{"formula": "Ag2HgSiTe4", "sg": "Pmn21", "xc": "hybrid DFT (HSE06)", "theoretical smallest direct gap [eV]": 0.771}
{"formula": "InB3P2As2", "sg": "P3m1", "xc": "hybrid DFT (HSE06)", "volume [Å³ per atom]": 15.8}
{"formula": "Ca-Cu-Zn compound CaCu2Zn2", "sg": "I4/mmm", "xc": "r²SCAN+SOC", "volume [Å³ per atom]": 17.3}
{"formula": "Ba-Sr-Bi compound BaSr2Bi2", "sg": "P-3m1", "xc": "hybrid DFT (HSE06)", "remark": "doubtful: two programs disagree under PBEsol", "theoretical smallest direct gap [eV]": 1.342}
{"formula": "YNbO4 (yttrium niobium oxide)", "sg": "I41/amd", "xc": "DFT (r2SCAN)", "hole mass (harmonic mean over directions) [m_e]": 1.539, "highest zone-centre vibration of the computed cell [cm⁻¹]": 908.9}
{"formula": "Hf-Mo compound HfMo", "sg": "Cmme", "case": "fixed TiMo cell", "xc": "DFT (r2SCAN)", "theoretical band gap [eV]": 0.00}
{"formula": "Rh-Ni-Al compound RhNi3Al4", "sg": "Im-3m", "xc": "LAK", "theoretical band gap [eV]": 0.00}
{"formula": "Ca2AuO2Br", "sg": "R-3m", "case": "-1.5% biaxial strain in the (0001) plane", "xc": "hybrid DFT (HSE06)", "theoretical smallest direct gap [eV]": 4.023, "energy relative to the unstrained cell [meV/atom]": 3.647, "mean in-plane stress, positive in tension [GPa]": -1.986}
{"formula": "zinc-blende GaSb", "case": "shear strain of +2.25% between the [110] and [001] directions", "xc": "DFT-PBEsol", "remark": "without LO-TO splitting", "top optical phonon [cm⁻¹]": 222, "experiment": "unstrained GaSb (zinc blende, F-43m): highest zone-centre phonon 225.6 cm⁻¹ (Raman scattering)"}
{"formula": "Cs2SiCl6", "sg": "Fm-3m", "xc": "DFT (r2SCAN)", "remark": "doubtful", "hole mass (harmonic mean over directions) [m_e]": 2.276}
{"formula": "Y-Ti-Fe compound YTi2Fe3", "sg": "P4/mmm", "xc": "PET-OMat-S (machine-learned potential)", "lowest optical phonon at the zone centre (negative if imaginary) [cm⁻¹]": 80.57}
{"formula": "Sr2In2O2Te3", "sg": "C2/m", "xc": "r²SCAN+D4", "remark": "doubtful: it includes the strain energy of another functional's geometry", "energy of formation [eV per atom]": -1.60}
{"formula": "wakefieldite (YVO4)", "xc": "PET-MAD-S 1.6 (machine-learned potential)", "volume [Å³ per atom]": 13.3, "experiment": "volume 13.28 Å³/atom (diffraction)"}
{"formula": "ZnZrO3 (zinc zirconium oxide)", "sg": "R3c", "xc": "DFT-PBEsol", "elastic constant C33 [GPa]": 228.1, "elastic constant C44 [GPa]": 68.36, "Poisson's ratio (Hill average)": 0.323, "longitudinal speed of sound in a polycrystal [km/s]": 6.708, "transverse speed of sound in a polycrystal [km/s]": 3.428, "elastic Debye temperature [K]": 505.5}
{"formula": "Ca3N2 (calcium nitride)", "sg": "P-3m1", "xc": "DFT-PBEsol", "remark": "without LO-TO splitting", "top optical phonon [cm⁻¹]": 410}
{"formula": "Mg2PbSnS4 (magnesium lead tin sulfide)", "sg": "Pmm2", "xc": "SCAN+rVV10", "theoretical band gap [eV]": 0.96}
{"formula": "CuAuCdGeS3Te", "sg": "P1", "case": "2 GPa", "xc": "DFT-PBEsol", "remark": "without LO-TO splitting", "top optical phonon [cm⁻¹]": 366}
{"formula": "Ca2RhPt3", "sg": "R-3m", "case": "+2.25% shear strain between [1-100] and [0001]", "xc": "DFT (r2SCAN)", "mean distance to the nearest neighbour [Å]": 2.825, "shortest distance from Ca to its first shell of neighbours [Å]": 3.126, "longest distance from Ca to its first shell of neighbours [Å]": 3.305}
{"formula": "TiW3N4 (titanium tungsten nitride)", "sg": "P-6m2", "xc": "DFT (r2SCAN)", "energy of formation [eV per atom]": -0.66}
{"formula": "Ag3ScIn2Te6 (silver scandium indium telluride)", "sg": "C2", "xc": "hybrid DFT (HSE06)", "mean electron mass [electron masses]": 0.27}
{"formula": "SnGeSi2O8", "sg": "P2/m", "xc": "DFT-PBEsol", "hole mass (harmonic mean over directions) [m_e]": 1.312, "shear modulus (Hill average) [GPa]": 145.2, "Young's modulus (Hill average) [GPa]": 365.3, "Poisson's ratio (Hill average)": 0.258, "longitudinal speed of sound in a polycrystal [km/s]": 8.902}
{"formula": "PbZn4S4Te", "sg": "R3m", "xc": "hybrid DFT (HSE06)", "theoretical smallest direct gap [eV]": 1.560, "hole mass (harmonic mean over directions) [m_e]": 0.345}
{"formula": "B2NP", "sg": "I-42d", "case": "(001)-plane biaxial strain: -1.2%", "xc": "SOGGA11", "volume [Å³ per atom]": 8.3}
{"formula": "Ba4YLu3O10 (barium yttrium lutetium oxide)", "sg": "C2", "xc": "DFT (r2SCAN)", "remark": "doubtful", "hole mass (harmonic mean over directions) [m_e]": 0.962}